With DFT-PBE, we obtain for Cd4SSeTe2 (P3m1, trigonal) (remark: without LO-TO splitting) a top zone-centre optical mode of 254 1/cm.

Calculations on CoNi3Si8 (P4/mmm, tetragonal) (-1% (001) biaxial strain) with GFN1-xTB (tight binding) yield an average volume per atom of 14.6 Å³ per atom.

Calculations on β-tridymite silicon dioxide (P63/mmc, hexagonal) (+0.8% (10-10) biaxial strain) with PET-MAD-S 1.6 (machine-learned potential) yield an average volume per atom of 17.0 Å³ per atom. As measured, unstrained SiO2 (P63/mmc) has a volume of 15.23 Å³/atom (diffraction).

With GFN1-xTB (tight binding), we obtain for Al3P2As (P3m1, trigonal) (remark: without LO-TO splitting) a top zone-centre optical mode of 414 1/cm.

With DFT-PBE, we obtain for LiTl2Bi3Se6 (C2/m, monoclinic) (+0.75% (010) biaxial strain) an average volume per atom of 29.2 Å³ per atom.

With PET-OMAD-S (machine-learned potential), we obtain for Ca6AuAl (C2/m, monoclinic) an arithmetic mean of the Voigt and Reuss shear moduli of 12.57 GPa and a Hill-averaged Young's modulus of 31.96 GPa.

With PET-OMat-S (machine-learned potential), we obtain for IrRhCu6 (P-6m2, hexagonal) (+0.8% (0001) biaxial strain) a direction-averaged in-plane stress σ_ip (positive for tension) of 2.562 GPa.

With DFT-PBE, we obtain for Sc4Mn2Ni2Ge3 (Cmcm, orthorhombic) a net magnetic moment μ of 0.44 μB per atom.

Calculations on SnSi4C5 (P3m1, trigonal) with WC yield a calculated bandgap of 0.58 eV.

With HSE06@PBE, we obtain for K2Pb2Si2O7 (P-3, trigonal) a calculated bandgap of 4.31 eV.

With DFT-PBE, we obtain for a two-dimensional structure of Mn2PSbS6 (lattice parameters set to Mn2PAsS6 values) (remark: doubtful) an E_vac − E_VBM of 4.88 eV.

Calculations on PbSi5N8 (R-3m, rhombohedral) (+1.5% (0001) biaxial strain) with SevenNet-l3i5 (machine-learned potential) yield a strain energy per atom of 7.288 meV per atom and a direction-averaged in-plane stress σ_ip (positive for tension) of 7.817 GPa.

Calculations on SbTaBi2I2 (P-6m2) with PBE+D3(BJ) yield a ΔE_f of 0.11 eV per atom.

With PBE+D3(BJ), we obtain for zirconium ditelluride (P-3m1, trigonal) (+1% (0001) biaxial strain) a unit cell dimension a of 3.902 Å, a length of lattice vector c of 6.485 Å, a volumetric mass density of 6.726 g/cm^3, a mean nearest-neighbor separation of 2.887 Å, a minimum first-shell distance around Te of 2.887 Å and a d_max from Te to its first coordination shell of 2.887 Å. In the lab, unstrained ZrTe2 (CdI2 type, P-3m1) shows a = 3.952 Å. In the lab, unstrained ZrTe2 (P-3m1) shows a density of 6.38 g/cm³.

Calculations on HfZrO4 (Pc) with rSCAN yield a hole effective mass m_h* harmonically averaged over directions of 1.944 m₀.

With DFT-PBEsol, we obtain for NbZrSn2O8 (P-4m2, tetragonal) (lattice parameters set to NbZrTi2O8 values) a calculated bandgap of 0.00 eV.